crystal & space group & system & experiment & functional & remark & formation energy [eV/atom] \\
\hline
Hf2ZrTiN4 & P2/m & - & - & optB86b-vdW & doubtful: it includes the strain energy of another functional's geometry & -1.96 \\
iron(II) sulfide (FeS) & P4/nmm, no. 129 & - & FeS (pyrrhotite-α): formation enthalpy = -100 kJ/mol (298 K) & LDA & doubtful: it includes the strain energy of another functional's geometry & -0.79 \\
InSe & P63mc & - & InSe (phase not stated): formation enthalpy = -120 kJ/mol & revTPSS & doubtful: it includes the strain energy of another functional's geometry & -0.25 \\
ordered CdS0.5Se0.5 & P4/nmm, no. 129 & - & - & PBEsol & doubtful: it includes the strain energy of another functional's geometry & -0.50 \\
O6 Sc2 Sr1 Zr1 & Pmc2_1, no. 26 & - & - & MACE-MPA-0 (machine-learned potential) & - & -3.45 \\
Al4 Ga1 In1 N6 & Cm, no. 8 & - & - & PBEsol & - & -1.08 \\
Ca6P3Br2Cl & P31m & - & - & r2SCAN & - & -1.82 \\
ordered MoSe1.5Te0.5 & Pmn2_1, no. 31 & - & - & PBEsol & doubtful: it includes the strain energy of another functional's geometry & -0.60 \\
NaCuClI & P4/mmm & - & - & revPBE & - & -0.89 \\
HfZrSnO6 & P3m1 & - & - & PBEsol & - & -2.89 \\
silver gallium oxide (AgGaO2) & P4/mmm, no. 123 & - & - & vdW-DF-C09 & - & -0.84 \\
zirconium silicate (ZrSiO4) & P-6m2, no. 187 & - & ZrSiO4 (phase not stated): formation enthalpy = -2033.4 kJ/mol (298 K) & r2SCAN & - & -3.24 \\
C2 In1 V1 & P3m1, no. 156 & P3m1 order with 40% unlike pairs & - & PBE & doubtful: a label or description may not fit the structure that was computed & 0.65 \\
Co5 Fe4 Pt1 & Cmmm, no. 65 & - & - & SevenNet-0 (machine-learned potential) & doubtful: it relaxed to a cell whose proportions differ from the given one's by over 8% & -0.01 \\
B2 MgAg & Pm-3m & - & formation enthalpy = -36.9 kJ/mol (273 K, tin solution calorimetry) & vdW-DF-C09 & - & -0.25 \\
ordered AlP0.5Sb0.5 & R3m, no. 160 & - & - & PBE & - & -0.31 \\
Na2 O1 Te1 & P31m, no. 157 & - & - & PBEsol & doubtful: it includes the strain energy of another functional's geometry & -0.90 \\
Ba2ZnMoO6 & Fm-3m & - & - & PBE & - & -2.34 \\
H1 Li1 Nb1 O6 Ta1 & R3, no. 146 & - & - & LDA & doubtful: it includes the strain energy of another functional's geometry & -2.61 \\
S4 Sn1 V1 & C2/m, no. 12 & - & - & PBE+D3(BJ) & - & -0.64 \\
As12 Rh2 V1 & C2/c, no. 15 & - & - & PBE & - & -0.21 \\
tungsten trisulfide (WS3) & P4/ncc, no. 130 & - & - & MACE-MPA-0 (machine-learned potential) & doubtful: it includes the strain energy of another functional's geometry & -0.15 \\
columbite titanium dioxide & - & - & TiO2 (rutile, P42/mnm): formation enthalpy = -225.7 kcal/mol & LDA & doubtful: it includes the strain energy of another functional's geometry & -3.38 \\
Mo2 S7 Se1 W2 & Pm, no. 6 & - & - & r2SCAN+rVV10 & doubtful: it includes the strain energy of another functional's geometry & -0.98 \\